DFT results

r2SCAN+U gives monoclinic NiO(OH) (nickel oxyhydroxide) [No. 15] a largest atom-resolved magnetic moment of 1.68 μB, a volume magnetization μ0M of 0.00 T and a magnetic energy difference ΔE = E_other − EFM (lowest-energy other order) of -3 meV per magnetic atom.
r2SCAN predicts that tetragonal NbCo2Zn [No. 139] has a largest atom-resolved magnetic moment of 1.37 μB, a volume magnetization μ0M of 0.00 T, an abs(P(EF)) of 0.0 % and a magnetic energy difference ΔE = E_other − EFM (lowest-energy other order) of -95 meV per magnetic atom.
HSE06 predicts that Ba2LaIrO6 [C2/m] has a largest atom-resolved magnetic moment of 0.89 μB, a volume magnetization μ0M of 0.00 T and a magnetic energy difference ΔE = E_other − EFM (lowest-energy other order) of -30 meV per magnetic atom.
r2SCAN predicts that monazite lanthanum chromate(V) has a largest atom-resolved magnetic moment of 0.75 μB, a volume magnetization μ0M of 0.14 T and a magnetic energy difference ΔE = E_other − EFM (lowest-energy other order) of 2 meV per magnetic atom.
r2SCAN gives tetragonal Sr2NiNbO6 [No. 87] (remark: the magnetic order is undecided) a largest atom-resolved magnetic moment of 0.92 μB, a volume magnetization μ0M of 0.00 T, an abs(P(EF)) of 0.0 % and a magnetic energy difference ΔE = E_other − EFM (lowest-energy other order) of -1 meV per magnetic atom.
r2SCAN predicts that cubic GdCoSi3 [No. 221] has a largest atom-resolved magnetic moment of 7.06 μB, a volume magnetization μ0M of 0.00 T and an abs(P(EF)) of 0.0 %.
r2SCAN+U gives orthorhombic TlFeCrO5 [No. 46] a largest atom-resolved magnetic moment of 3.66 μB, a volume magnetization μ0M of 0.00 T and a magnetic energy difference ΔE = E_other − EFM (lowest-energy other order) of -196 meV per magnetic atom.
r2SCAN gives RbCrH2S [Cmcm] a largest atom-resolved magnetic moment of 2.09 μB, a volume magnetization μ0M of 0.00 T and a magnetic energy difference ΔE = E_other − EFM (lowest-energy other order) of -199.1 meV per magnetic atom.
PBE gives cubic GdNi [No. 221] a largest atom-resolved magnetic moment of 6.97 μB, a volume magnetization μ0M of 0.00 T, an abs(P(EF)) of 0.0 % and a magnetic energy difference ΔE = E_other − EFM (lowest-energy other order) of -4 meV per magnetic atom. In experiments on GdNi (orthorhombic CrB type, Cmcm), the saturation moment per atom is 3.6 μB (earlier magnetization measurement).
r2SCAN+U gives orthorhombic CuFeCrO4 [No. 74] (remark: the magnetic order is undecided) a largest atom-resolved magnetic moment of 3.96 μB, an abs(P(EF)) of 100 % and a magnetic energy difference ΔE = E_other − EFM (lowest-energy other order) of -5 meV per magnetic atom.
r2SCAN gives cubic CaCu3Ge4O12 [No. 204] a largest atom-resolved magnetic moment of 0.68 μB, a volume magnetization μ0M of 0.19 T and a magnetic energy difference ΔE = E_other − EFM (lowest-energy other order) of 1 meV per magnetic atom. Experiment gives it an ordered moment of 1.1 μB (polycrystal, for Cu, 5 K, SQUID saturation magnetization per Cu).
r2SCAN predicts that tetragonal K2NiCl2F2 [No. 139] has a largest atom-resolved magnetic moment of 1.67 μB, a volume magnetization μ0M of 0.00 T and a magnetic energy difference ΔE = E_other − EFM (lowest-energy other order) of -66 meV per magnetic atom.
r2SCAN+rVV10 predicts that trigonal BaGdThAs3 [No. 156] has a largest atom-resolved magnetic moment of 7.03 μB, a volume magnetization μ0M of 0.00 T and a magnetic energy difference ΔE = E_other − EFM (lowest-energy other order) of -1 meV per magnetic atom.
r2SCAN+rVV10 predicts that trigonal La2UC2 [No. 164] has a largest atom-resolved magnetic moment of 0.54 μB, a volume magnetization μ0M of 0.00 T, an abs(P(EF)) of 0.0 % and a magnetic energy difference ΔE = E_other − EFM (lowest-energy other order) of -8 meV per magnetic atom.
PBE predicts that L21 Fe2TiSb has a largest atom-resolved magnetic moment of 1.10 μB, a volume magnetization μ0M of 0.00 T, an abs(P(EF)) of 0.0 % and a magnetic energy difference ΔE = E_other − EFM (lowest-energy other order) of -35 meV per magnetic atom.
r2SCAN+U gives monoclinic TbMnMoO6 [No. 12] (remark: 4f moments left out) a largest atom-resolved magnetic moment of 2.98 μB, a volume magnetization μ0M of 0.00 T, an abs(P(EF)) of 0.0 % and a magnetic energy difference ΔE = E_other − EFM (lowest-energy other order) of -16 meV per magnetic atom.
r2SCAN predicts that orthorhombic NaNb2O4 [No. 25] has a largest atom-resolved magnetic moment of 0.14 μB, a volume magnetization μ0M of 0.07 T, an abs(P(EF)) of 62 % and a magnetic energy difference ΔE = E_other − EFM (lowest-energy other order) of 0.0 meV per magnetic atom.
r2SCAN predicts that double perovskite La2MgRuO6 has a largest atom-resolved magnetic moment of 1.15 μB, a volume magnetization μ0M of 0.19 T and a magnetic energy difference ΔE = E_other − EFM (lowest-energy other order) of 5 meV per magnetic atom.
r2SCAN+U predicts that monoclinic CoMnFeO4 [No. 15] has a largest atom-resolved magnetic moment of 3.75 μB, a volume magnetization μ0M of 0.31 T and a magnetic energy difference ΔE = E_other − EFM (lowest-energy other order) of -153 meV per magnetic atom.
r2SCAN gives orthorhombic NiMn3Se4 [No. 31] a largest atom-resolved magnetic moment of 4.24 μB, a volume magnetization μ0M of 0.18 T and a magnetic energy difference ΔE = E_other − EFM (lowest-energy other order) of -18.8 meV per magnetic atom.
HSE06 predicts that tetragonal K2TcO4 [No. 139] has a largest atom-resolved magnetic moment of 0.43 μB and a volume magnetization μ0M of 0.00 T.
r2SCAN+rVV10 predicts that tetragonal Sr2MnI2F4 [No. 139] has a largest atom-resolved magnetic moment of 4.11 μB, a volume magnetization μ0M of 0.00 T and a magnetic energy difference ΔE = E_other − EFM (lowest-energy other order) of -27 meV per magnetic atom.
r2SCAN+U predicts that orthorhombic Li3Co2TaO6 [No. 70] has a largest atom-resolved magnetic moment of 2.60 μB, a volume magnetization μ0M of 0.00 T and a magnetic energy difference ΔE = E_other − EFM (lowest-energy other order) of -30 meV per magnetic atom.
r2SCAN predicts that monoclinic EuGa2H8 [No. 12] has a largest atom-resolved magnetic moment of 6.73 μB, a volume magnetization μ0M of 0.60 T and a magnetic energy difference ΔE = E_other − EFM (lowest-energy other order) of 2 meV per magnetic atom.
r2SCAN gives orthorhombic Gd8C8Br3 [No. 25] (remark: the magnetic order is undecided) a largest atom-resolved magnetic moment of 6.91 μB, a volume magnetization μ0M of 0.00 T, an abs(P(EF)) of 0.0 % and a magnetic energy difference ΔE = E_other − EFM (lowest-energy other order) of -15 meV per magnetic atom.
r2SCAN+rVV10 gives hexagonal CuVCl3 [No. 188] a largest atom-resolved magnetic moment of 2.36 μB, a volume magnetization μ0M of 0.00 T and a magnetic energy difference ΔE = E_other − EFM (lowest-energy other order) of -153 meV per magnetic atom.
r2SCAN predicts that CsCuCl3 [P6122] has a largest atom-resolved magnetic moment of 0.58 μB, a volume magnetization μ0M of 0.00 T and a magnetic energy difference ΔE = E_other − EFM (lowest-energy other order) of -2 meV per magnetic atom. Experiment gives CsCuCl3 (P6122) an ordered moment of 0.58 μB (for Cu, at 4.2 K, by neutron diffraction, on a single crystal).
r2SCAN gives tetragonal ScMn4Zn4Ga4 [No. 139] a largest atom-resolved magnetic moment of 3.48 μB, a volume magnetization μ0M of 0.00 T, an abs(P(EF)) of 0.0 % and a magnetic energy difference ΔE = E_other − EFM (lowest-energy other order) of -63.2 meV per magnetic atom.
r2SCAN+U gives triclinic Ni3TeO6 (nickel orthotellurate) [No. 1] (remark: the magnetic order is undecided) a largest atom-resolved magnetic moment of 1.72 μB, a volume magnetization μ0M of 0.05 T and a magnetic energy difference ΔE = E_other − EFM (lowest-energy other order) of -4 meV per magnetic atom. When Ni3TeO6 (R3) is measured, the ordered moment is 2.03 μB (for Ni, neutron powder diffraction).
r2SCAN predicts that monoclinic CuWO4 (copper tungstate) [No. 4] has a largest atom-resolved magnetic moment of 0.67 μB, a volume magnetization μ0M of 0.00 T and a magnetic energy difference ΔE = E_other − EFM (lowest-energy other order) of -2 meV per magnetic atom. As measured, CuWO4 (triclinic cuproscheelite, P-1) has an ordered moment of 0.67 μB (for Cu).
r2SCAN+U predicts that tetragonal SrVReO6 [No. 129] has a largest atom-resolved magnetic moment of 1.21 μB, a volume magnetization μ0M of 0.03 T, an abs(P(EF)) of 35 % and a magnetic energy difference ΔE = E_other − EFM (lowest-energy other order) of -56 meV per magnetic atom.
r2SCAN+rVV10 predicts that CuZrNb2Se6 [P63/mcm] (remark: the magnetic order is undecided) has a largest atom-resolved magnetic moment of 0.56 μB, a volume magnetization μ0M of 0.14 T, an abs(P(EF)) of 32 % and a magnetic energy difference ΔE = E_other − EFM (lowest-energy other order) of 3 meV per magnetic atom.